Calculated properties

Ta3VC2 [Pm], on the lattice of Ta3NbC2 by r²SCAN -> intrinsic resistivity at 300 K 25.3 micro-ohm cm
FeB4 (iron tetraboride) [Pnnm, No. 58] by r²SCAN -> a 4.515 Å, b 5.254 Å, unit-cell parameter c 3.001 Å, mass per unit volume 4.623 g/cm^3, average nearest-neighbor distance 1.755 Å, mean separation ⟨d⟩ between iron and its 12 closest neighbors 2.135 Å [lab value: a = 4.579, b = 5.298, c = 2.999 Å (orthorhombic Pnnm, single crystal X-ray diffraction, on the paper's own axes)]
CuPtAl2 [Cmmm, No. 65], fixed IrPtAl2 cell by r²SCAN -> average nearest-neighbor distance 2.640 Å, average Cu-site bond length (12 nearest neighbors) 2.719 Å
CaCo2SiSb [I4mm], +2.4% biaxial strain in the (001) plane, other dimensions held by MACE-MPA-0 (machine-learned potential) -> softest optical mode frequency at q = 0 (negative if unstable) 118.2 1/cm
RuTe2 [Pa-3] by r²SCAN -> polycrystalline Poisson's ratio ν (Hill average) 0.213, speed of sound (longitudinal, polycrystalline) 5.143 km s⁻¹, shear sound speed (polycrystalline) 3.104 km s⁻¹, Debye temperature (elastic) 363.3 K
CaPdNiP2 [I-4m2, No. 119], +3.6% [001] uniaxial strain by HSE -> softest optical mode frequency at q = 0 (negative if unstable) 75.82 1/cm
CoPtNiSi3 [R3m, No. 160] by SG4 -> electronic density of states near the Fermi level (within about 0.2 eV) 0.515 states/eV per atom
NaRbKSb [F-43m, No. 216] by HLE17 -> effective mass of electrons 0.12 m_e
La2PtPdP2 [P-6m2], +2% biaxial strain in the (0001) plane by LDA -> electronic density of states near the Fermi level (within about 0.2 eV) 0.300 states/eV per atom, strain energy 11.16 meV per atom, mean in-plane stress σ∥ (positive = tensile) 4.740 GPa
V4NbC4 [I4/m] by GGA-PBEsol -> E_form -0.58 eV atom⁻¹
1T-tantalum(IV) telluride [P-3m1, No. 164] by HSE06+D3(BJ) -> volume per atom 24.4 Å³ per atom [lab value: TaTe2 (C2/m): volume = 26.32 Å³/atom (diffraction)]
Mn3Sn2Al [Cmmm, No. 65] by HSE (remark: not the ground state) -> calculated bandgap energy 0.00 eV
Ir3Pt [P4/mmm, No. 123] by BEEF-vdW -> calculated bandgap energy 0.00 eV
In4GaP4Sb [Imm2, No. 44], P = 1.5 GPa by r²SCAN -> volume per atom 25.7 Å³ per atom
zinc-blende cadmium(II) selenide, +3% uniaxial deformation along [110], cell otherwise fixed by PBE0 (remark: without LO-TO splitting) -> highest-frequency Γ mode without LO–TO splitting 156 1/cm [lab value: unstrained CdSe (zincblende, F-43m): zone-centre TO phonon = 169 cm⁻¹ (300 K)]
Y4AgAl3 [Pmmm, No. 47] by rev-vdW-DF2 -> volume per atom 23.3 Å³ per atom
Mo3WN2 [Pmm2, No. 25] by GGA-PBEsol -> softest optical mode frequency at q = 0 (negative if unstable) 133.8 1/cm
CsRbTe [P4/nmm, No. 129] by PBEsol+D3(BJ)-ATM -> static dielectric constant ε0 5.7
Sn5GeSiC [Pm, No. 6] by GGA-PBEsol -> electronic density of states near the Fermi level (within about 0.4 eV) 0.285 states/eV per atom
Ni2ZnSb [Fm-3m] by SCAN -> volume per atom 13.4 Å³ per atom
NiAg7 [Fm-3m, No. 225] by SCAN -> electronic density of states near the Fermi level (within about 0.2 eV) 0.283 states/eV per atom
Ta5Zr [Cmmm, No. 65] by GGA-PBEsol -> electronic density of states near the Fermi level (within about 0.2 eV) 1.506 states/eV per atom, polycrystalline shear modulus in the Voigt-Reuss-Hill approximation 52.23 GPa, isotropic Young's modulus in the Voigt–Reuss–Hill (VRH) scheme 142.8 GPa, polycrystalline Poisson's ratio ν (Hill average) 0.367, speed of sound (longitudinal, polycrystalline) 4.057 km s⁻¹, shear sound speed (polycrystalline) 1.861 km s⁻¹
ScTiMn4 [F-43m] by r²SCAN (remark: doubtful) -> electronic density of states near the Fermi level (within about 0.2 eV) 1.025 states/eV per atom, near-EF spin polarization -58.04 %, maximum spin magnetic moment on a single atom 3.518 μB
In4As3N [Pm-3m, No. 221] by GGA-PBEsol -> volume per atom 20.4 Å³ per atom